Calculated properties

Formula & Symmetry & Case & Functional & Remark & Result & expt. \\
\hline
monoclinic LaNbO₄ & - & - & r²SCAN & without LO-TO splitting & highest optical phonon frequency at Γ 803 cm⁻¹ & highest zone-centre phonon = 803.4 cm⁻¹ (monoclinic fergusonite, powder, 300 K, Raman spectroscopy) \\
CaPtIn₂(010) surface & Cmcm & - & r²SCAN & - & surface energy σ 0.8 J m-2 & - \\
Ca₃V₁₂O₂₉(BO₃) & P1 & - & HSE06 & - & formation enthalpy -2.6 eV atom⁻¹ & - \\
Rb₄MgW₂O₆F₆ & R3̄m & - & r²SCAN & - & incompressibility 49 GPa & - \\
β-InSe & P63/mmc & - & r2SCAN+rVV10 & - & volume 29 A^3/atom & - \\
Al2N & R3m & - & r²SCAN & - & incompressibility 137 GPa & - \\
Cs₉Ag₃As₂I₆ & R3̄m & neutral vacancy on the iodine sublattice & r2SCAN+rVV10 & - & change in total supercell magnetisation on introducing a vacancy 1 μB & - \\
W8Fe2Al & P4/nmm & - & r²SCAN & - & G 134 GPa; E 343 GPa & - \\
In₂TeS₄ & I4/m & neutral vacancy on the tellurium sublattice, Te-rich & r2SCAN+rVV10 & - & formation energy 1.9 eV & - \\
GeS2 & R-3m & (01-18) surface & r2SCAN+rVV10 & - & surface energy σ 0.2 J m-2 & - \\
SrMgSbCl & R3̄m & carriers: holes & HSE06 without spin-orbit coupling, averaged at 300 K, over all directions & - & average effective mass of holes in HSE06 neglecting spin–orbit interaction 0.96 m₀ & - \\
NaAgAl₂O₄(101) surface & Pc & - & r²SCAN & - & surface energy σ 1.3 J m-2 & - \\
Pt5Zn2AlSi7 & R3m & - & r²SCAN & - & net magnetic moment μ 0.0 μB/atom & - \\
Ba₂SrTi₂O₇ & R3̄m & - & r²SCAN & - & formation enthalpy -3.3 eV atom⁻¹ & - \\
LiMgAl₂ & I4/mmm & - & r²SCAN & - & incompressibility 54 GPa & - \\
ScInSe₂ & R3̄m & - & HSE06+D3 & - & formation enthalpy -1.4 eV atom⁻¹ & - \\